Ag2PS3 (0 1 0) in P21/c was studied in r2SCAN, where its γ_surf equals 0.20 J/m^2.
Within r2SCAN, TaTi3N4 in Pm-3m is found to have a density of 8.06 g/cm^3, a formation energy ΔEcp relative to the most competing phases of 64 meV per atom, a cohesive energy of 6.86 eV per atom and a Fermi-level density of states of 0.42 per eV per atom.
Within r2SCAN, from the Fermi surface, Al3Ga4Mg in P4/mmm is found to have a directionally averaged Drude plasma energy of 10.58 eV.
Within PBEsol, with HSE06's band energies, RhRbTe2 in P63/mmc is found to have an electron transport relaxation time τe of 81 fs, an electron mobility μe along the most favorable axis, from full electron–phonon matrix elements of 580 cm²/Vs, a magnitude of the Seebeck coefficient at an electron concentration of 10¹⁸ cm⁻³ in that model of 470 μV K⁻¹, a DOS effective mass m*d of electrons with HSE06 band energies of 1.03 mₑ, a μn in the basal plane of a hexagonal, trigonal or tetragonal structure of 580 cm²/Vs and an electron weighted mobility μw of 480 cm²/Vs.
Within a fit to the RPA's screening (on r2SCAN's bands), Lu2O2Se in P63/mmc is found to have an inverse screening length of 1.41 Å⁻¹.
Within Boltzmann equation in PET-OMat, on a structure that the potential relaxed and DFT didn't, Gd2Si2O7 in C2/m (temperature: 300) is found to have a mean phonon thermal conductivity κph at 300 K from the Peierls-Boltzmann equation with a learned interatomic potential of 6.32 W/(m·K), a MLIP-BTE lattice thermal conductivity κL in the best-conducting direction at 300 K of 8.14 W/(m·K), a phonon thermal conductivity κph in the direction where it is lowest, from the Boltzmann equation with an ML potential at 300 K of 4.75 W/(m·K), a κph anisotropy ratio (max/min, 300 K, MLFF + BTE) of 1.71, a Tr(κL)/3 of the isotope-pure crystal at 300 K from the phonon Boltzmann equation with an ML interatomic potential of 6.36 W/(m·K) and a phonon ⟨Γ/ω⟩ at 300 K (MLIP, BTE) of 2.18 %.
Within r2SCAN+rVV10, the (210) surface of SiPF7 in Pmn21 is found to have a γ_surf of 0.12 J/m^2.
Tm2O4 in C2/m was studied in r2SCAN, where its formation energy from the elements equals -3.34 eV per atom.
Within G₀W₀@r2SCAN, RhCrF6 in R-3 (start: r²SCAN) is found to have a G₀W₀(r²SCAN) bandgap of 3.91 eV, a G0W0/r2SCAN lowest spin-allowed direct bandgap of 3.97 eV, a splitting between majority- and minority-spin conduction band minima in r²SCAN-based G0W0 of 0.19 eV and an energy separation between the spin-up and spin-down valence band maxima in single-shot GW starting from r2SCAN of 0.48 eV.
Within r2SCAN, Lu2NiB3C3Bi (10-17) in R3 (NM calculation) is found to have a γ_surf of 1.42 J/m^2.
Within DD-r2SCANH, clinopyroxene-type VLiO3 is found to have a calculated bandgap of 5.90 eV. Experimentally, VLiO3 (C2/c) has a band gap of 3.1 eV (powder, 295 K, diffuse reflectance).
GaP in Cm (carriers: holes, per-atom: 0.05) was studied in r2SCAN, where its r2SCAN Tc for p-type doping of 0.05 holes per atom equals 0.4 K, its anisotropic Tc at a doping of 0.05 holes per atom (r2SCAN) equals 0.4 K, its r2SCAN electron-phonon coupling constant λ at a doping of 0.05 holes per atom equals 0.36 and its Allen–Dynes log-average phonon frequency (0.05 holes/atom, r2SCAN) equals 18.2 meV.
Within PBEsol, for the best-conducting or the mean polarisation, Mo11Zn5Na6N22 in P3m1 (wavelength: 633, thickness: 10) (remark: above a zero of ε1 at 0.92 eV that is too damped to count) is found to have an energy ħω_pl of the lowest plasma resonance (highest-conductivity or mean polarisation) of 13.45 eV.
Hf6LiN8 in Fm-3m was studied in r2SCAN, where its net magnetic moment μ equals 0.00 Bohr magnetons per atom.
Mn2LuPbTe8 in P4mm (wavelength: 633, thickness: 10) was studied in r2SCAN+rVV10, where its reflectance contrast between polarisations at 633 nm equals 26 points and its a* − b* equals 32.
AgVTeO6 in Cc was studied in r2SCAN+U, where its atomic volume equals 14.1 Å³/atom.